Calculated properties

crystal & symmetry & experiment & functional & volume [A^3/atom] \\
\hline
Bi2Au3Na2Rb & R-3m & - & r2SCAN+rVV10 & 27.5 \\
Ti2Fe3Ge2 & R3m & - & PBE & 13.5 \\
ordered LaPtGe0.5Si2.5 & P4mm & - & r2SCAN & 18.7 \\
LiCs2I3 & Cmcm & - & r2SCAN+rVV10 & 43.5 \\
low-temperature GaLiSi2O6 clinopyroxene & - & volume 10.05 Å³/atom (200 K, diffraction) & r2SCAN & 10.1 \\
Na2GeO3 & C2/m & Na2GeO3 (Cmc21): volume 13.78 Å³/atom (diffraction) & r2SCAN & 10.4 \\
MnSO4 & Cmcm & volume 12.09 Å³/atom (diffraction) & r2SCAN & 12.1 \\
NbKF6 & Fm-3m & NbKF6 (P-4c2): volume 16.85 Å³/atom (diffraction) & r2SCAN & 23.5 \\
CuI & Cm & CuI (F-43m): volume 29.08 Å³/atom (diffraction) & vdW-DF-cx & 26.6 \\
Bi4O11P2 & P1 & - & PBE & 15.3 \\
Mn5Na6S8 & C2 & - & r2SCAN & 23.1 \\
CoAgF6 & P-1 & - & r2SCAN+U & 13.1 \\
MoCs2O4 & C2/m & MoCs2O4 (Pnma): volume 23.15 Å³/atom (diffraction) & PBE & 24.4 \\
NiBa2SbO6 & R-3m & - & r2SCAN & 14.0 \\
Ni2Lu3NaGe6 & P6/mmm & - & r2SCAN & 19.1 \\
GdOBr & P4/nmm & - & r2SCAN+rVV10 & 20.4 \\
PbCO3 & R-3c & PbCO3 (Pnma): volume 13.54 Å³/atom (diffraction) & r2SCAN & 14.9 \\
Ir2TaLi & Fm-3m & - & r2SCAN & 14.3 \\
CoSr4O5 & P2_1/m & - & r2SCAN+U & 16.1 \\
Ti9S10 & P-6m2 & - & PBE & 15.9 \\
Sc5Lu6TlO18 & P1 & - & HSE06 & 12.3 \\
CaB2C2 & I4/mcm & - & r2SCAN & 10.5 \\
GaCuGeS4 & I-4 & - & r2SCAN & 20.5 \\
Au2MgCa & P2_1/m & - & r2SCAN & 21.8 \\